| formula | space group | system | method | volume [Å3/atom] | experiment |
|---|---|---|---|---|---|
| AgCu2Sb | F-43m | - | SCAN | 16.4 | - |
| fcc copper | - | under 5 GPa pressure | PBE+D3(BJ) | 11.1 | Cu (Fm-3m) at ambient pressure: volume = 11.50 Å³/atom (diffraction) |